With r²SCAN, we obtain for Tb2CTe (R-3m) an average volume per atom of 22.6 Å3/atom.
With r²SCAN, we obtain for monoclinic ScTi2N3 (C2/m) an average volume per atom of 10.0 Å3/atom.
Calculations on TiTa3C4 (Pm-3m) with r²SCAN yield an average volume per atom of 10.9 Å3/atom.
With HSE06, we obtain for defect chalcopyrite CdGa2S4 an average volume per atom of 23.1 Å3/atom. When CdGa2S4 (I-4) is measured, the volume is 22.37 Å³/atom (diffraction).
With r2SCAN+rVV10, we obtain for tetragonal SrPd4Sb2 (P4_2/mnm) an average volume per atom of 19.9 Å3/atom.
Calculations on tetragonal NiPdTe (P4/nmm) with r2SCAN+rVV10 yield an average volume per atom of 16.7 Å3/atom.
Calculations on rhombohedral Ni3Tl2S2 (R-3m) with r2SCAN+rVV10 yield an average volume per atom of 16.9 Å3/atom.
With r²SCAN, we obtain for trigonal GaSnO3 (P-31m) an average volume per atom of 14.8 Å3/atom.
With r²SCAN, we obtain for tetragonal Zr4Zn2O (P4/mmm) an average volume per atom of 17.3 Å3/atom.
Calculations on cubic Ga8BiAs7 (F-43m) with HSE06 yield an average volume per atom of 24.0 Å3/atom.
With r2SCAN+U, we obtain for triclinic GeV2O6 (P-1) an average volume per atom of 10.3 Å3/atom.
Calculations on Li3BN2 (P42/mnm) with r²SCAN yield an average volume per atom of 9.3 Å3/atom. As measured, it has a volume of 9.45 Å³/atom (diffraction).